Simulation summary

Compound	Symmetry	Case	Theory	Remark	Result	measured
CdSiPCl	P3m1	-	rev-vdW-DF2	-	ΔE_f 0.01 eV atom⁻¹	-
PtNi3Ge4	P4/mmm	at 10 gigapascals	GGA-PBEsol	-	unit cell dimension a 2.897 Å; c-axis length 12.00 Å; mass density 10.91 g cm⁻³; mean nearest-neighbour (NN) spacing 2.516 Å; smallest first-neighbour distance of germanium 2.483 Å; maximum first-shell bond length around germanium 3.416 Å	-
lithium iron phosphate	Fdd2	AFM stacking of FM (001) layers	DFT-LDA	-	magnetic moment per atom 0.00 μB per atom	LiFePO4 (orthorhombic olivine, Pnma): saturation moment per atom 0.6286 μB (single crystal, in a saturating field, 5 K, pulsed-field magnetization)
TiMoTe4	Pmn2_1	-	PBE+D3(BJ)	-	volume 24.4 Å³ per atom	-
Ni7Au	P4/mmm	biaxially strained by -3% in the (001) plane	GGA-PBE	-	volume 11.5 Å³ per atom	-
LiAu3	I4/mmm	biaxially strained by +1.5% in the (001) plane	WC	-	mean density of states in a window of roughly ±0.2 eV centred on E_F 0.247 states/eV per atom; average electron speed at the Fermi level 10.74 10⁵ m/s; E_strain 2.614 meV atom⁻¹; average in-plane stress (σ_xx + σ_yy)/2 (tensile > 0) 1.731 GPa	-
TiSi2C2Sn	P3m1	-	DFT-LDA	-	magnetic moment per atom 0.00 μB per atom	-
Ru2CoNi2Si10	R3m	-	MACE-MPA-0 (machine-learned potential)	-	bulk modulus K 161 GPa	-
Na2TaNbO6	R3	-	GW (G₀W₀@PBE)	-	calculated minimum direct band gap 4.160 eV	-
HfSTe	-	sheet, +1.2% in-plane biaxial strain	MACE-MPA-0 (machine-learned potential)	-	E_strain 2.297 meV atom⁻¹; avg. in-plane σ_2D (tension > 0) 0.712 N/m	-
Mo6PbS8 Chevrel phase	-	-	r²SCAN	doubtful	mean density of states in a window of roughly ±0.4 eV centred on E_F 0.462 states/eV per atom	-
PdNi2ZnSb4	P2/m	biaxially strained by +3% in the (100) plane	MACE-MPA-0 (machine-learned potential)	-	E_strain 16.05 meV atom⁻¹; average in-plane stress (σ_xx + σ_yy)/2 (tensile > 0) 4.152 GPa	-